With HSE06, we obtain for trigonal La2YLuO6 in P3m1 (+1.5% axial strain in the [11-20] direction) a calculated electronic band gap of 5.04 eV.
Calculations on NaLiNb2O6 in R3 (+1.5% shear strain between [0001] and [11-20]) with GGA-PBEsol yield a direction-averaged hole mass m_h (harmonic mean) of 2.748 m_0, an E(ε) − E(0) of 0.364 meV/atom and a shearing stress of 0.691 GPa.
Calculations on 4H-Ge in P63/mmc (+1.5% biaxial strain parallel to (10-10)) with MACE-MPA-0 (machine-learned potential) yield an E(ε) − E(0) of 5.069 meV/atom and a mean biaxial stress (tension positive) of 2.244 GPa.
Calculations on TaW3Si8 in Cmmm with PET-OMAD-S (machine-learned potential) (remark: without LO-TO splitting) yield a maximum zone-center phonon frequency (no LO-TO splitting) of 405 1/cm.
Calculations on rhombohedral ordered Hf0.2Zr0.4Ti0.4N in R3m (+0.8% biaxial strain parallel to (0001)) with PET-OMAD-S (machine-learned potential) yield a mean atomic volume of 10.8 Å³/atom.
Calculations on WMoSeSTe2 in P3m1 (-1.6% uniaxial strain along [11-20]) with rev-vdW-DF2 (remark: doubtful) yield a conduction-band effective mass of 0.54 m_0.
Calculations on rhombohedral ordered Ge0.25Si0.75 in R3m (-0.75% biaxial strain parallel to (0001)) with GGA-PBEsol yield a (0001) out-of-plane strain of 0.326 %.
Calculations on tetragonal LiGaHf2O6 in P4/mmm (cell parameters taken from LiGaTi2O6) with GGA-PBEsol yield a D(E) averaged from about 0.2 eV below to about 0.2 eV above E_F of 0.357 states/eV per atom.
In the lab, RbI (Fm-3m) shows a volume of 49.21 Å³/atom (diffraction). With MS2, we obtain for B1 RbI a mean atomic volume of 51.0 Å³/atom.
With PBE+D3(BJ), we obtain for Ta2WMoS8 in Cm a distance from tungsten to the closest atom in its first coordination shell of 2.416 Å and a d_max from W to its first coordination shell of 2.421 Å.
Calculations on orthorhombic W2IrPt in Pmm2 with GGA-PBE yield an incompressibility of 319 GPa.
Experimentally, GaP0.8As0.2 (alloy, F-43m) has a smallest direct gap of 2.44 eV (polycrystal, 1e+17 carriers per cm³, 300 K, electroreflectance). With SCAN, we obtain for orthorhombic ordered GaP0.8As0.2 in Imm2 a calculated E_g (direct) of 1.530 eV.